PET-MAD-S 1.6+D3(BJ) (machine-learned potential) run on Sn₂TiS₆ (C2/m) finished: E_f = -0.9 eV per atom
DFT-PBE run on BaAu2O4 (I41/a) finished: length of lattice vector a = 6.574 angstrom, lattice constant c = 10.35 angstrom, ρ_calc = 8.843 g/cm^3, average nearest-neighbor distance ⟨dNN⟩ = 2.139 angstrom, mean interatomic distance between barium and its 8 nearest neighbouring atoms = 2.805 angstrom [experimental value: a = 6.43, c = 10.251 Å (diffraction)]
DFT-PBEsol run on SrBa₂P₂O₈ (R3̄m), neutral vacancy on the barium sublattice, 26-atom simulation cell finished: theoretical width of the largest electronic gap close to EF = 5.197 eV, theoretical HOMO-LUMO gap = 0.000 eV
DFT-PBE run on TiWN₂ (P3̄m1), (101̄0) surface plane, 7.4 Å thick film finished: work function φ = 4.3 eV
vdW-DF-cx run on CsCNO (Pnma), (100) surface plane, 11.7 Å thick film finished: theoretical energy gap = 4.0 eV
r²SCAN+D3(BJ) run on Ga₃As₂Sb (I4̄m2), (100) surface plane, 8.2 Å thick film (remark: doubtful: it includes the strain energy of another functional's geometry) finished: surface energy = 0.8 J/m²
DFT-PBEsol run on Ga₃PtY (I4̄m2), neutral platinum-on-gallium antisite (5-fold site), 25-atom simulation cell finished: density of states N(E) averaged over approximately EF ± 0.4 eV = 0.433 states/eV per atom
RPBE run on MgGeO3 (C2/m) finished: hole conductivity effective mass (directional harmonic mean) = 3.193 m_0
DFT-r2SCAN run on zincblende indium bismuthide, (110) surface plane, 4.8 Å thick film finished: conduction band minimum below the vacuum level = 3.7 eV
SevenNet-l3i5 (machine-learned potential) run on titanium dioxide-II (Pbcn) finished: atomic volume = 11 Å³/atom [experimental value: TiO2 (P42/mnm): volume 10.41 Å³/atom (diffraction)]
DFT-PBEsol run on Co₂Fe (P6̄m2), (112̄0) surface plane, 3.7 Å thick film finished: surface energy = 2.7 J/m²
DFT-PBE run on B₂NP (R3m), neutral vacancy on the boron sublattice (next to 1 N), 28-atom simulation cell finished: maximum atomic displacement in the host lattice = 0.220 angstrom
DFT-PBEsol run on GeSi₂N₄ (P2₁/m), selenium incorporated on the nitrogen sublattice (site 3 of 4), 1 of 16 replaced finished: theoretical width of the largest electronic gap close to EF = 1.377 eV, theoretical HOMO-LUMO gap = 0.074 eV
DFT-PBEsol run on Ge₂ScBiSeTe₄ (Cm) (remark: doubtful) finished: electron band mass = 0.25 m_0
DFT-PBEsol run on In4PSb3 (Pmm2) finished: length of lattice vector a = 4.495 angstrom, lattice constant b = 9.022 angstrom, lattice constant c = 6.337 angstrom, ρ_calc = 5.527 g/cm^3, average nearest-neighbor distance ⟨dNN⟩ = 2.690 angstrom, mean interatomic distance between antimony and its 4 nearest neighbouring atoms = 2.810 angstrom
DFT-PBEsol run on delafossite CuScO2 (R-3m), neutral Cu vacancy, 28-atom cell finished: mean outward displacement of first-shell atoms from the defect site = 0.029 angstrom, maximum atomic displacement in the host lattice = 0.154 angstrom
DFT-PBEsol run on AgSe (F4̄3m), (110) surface plane, 10.3 Å thick film finished: work function φ = 5.8 eV
DFT-PBEsol run on ordered W₀.₅Mo₀.₅Si (P3̄m1), (101̄0) surface plane, 8.1 Å thick film finished: surface energy = 2.4 J/m²
DFT (LDA) run on germanium nitride (I4̄3d), antimony incorporated on the germanium sublattice, 1 of 12 replaced finished: theoretical width of the largest electronic gap close to EF = 1.053 eV, theoretical HOMO-LUMO gap = 0.000 eV
DFT-PBEsol run on BaSrZr2O6 (I-42m), (100) surface, 5.8 Å film finished: surface energy = 1.0 J/m²
DFT-r2SCAN run on chromium disilicide (I4/mmm), (110) surface plane, 6.5 Å thick film (remark: doubtful) finished: work function φ = 4.3 eV [experimental value: CrSi2 (P6222): work function 3.78 eV]
DFT (LDA) run on InSc₅N₆ (C2/m), (100) surface plane, 14.3 Å thick film (remark: doubtful: it includes the strain energy of another functional's geometry) finished: surface energy = 3.0 J/m²
DFT-r2SCAN run on rock-salt ZrC (Fm-3m), (001) surface, 14.0 Å film finished: average nearest-neighbor distance ⟨dNN⟩ = 2.309 angstrom, geometric slab thickness excluding atomic radii = 11.73 angstrom, smallest interatomic separation = 2.246 angstrom
r²SCAN+rVV10 run on rhombohedral Bi2Se3 (R-3m), sheet, 2 layers finished: E_vac − E_VBM = 5.9 eV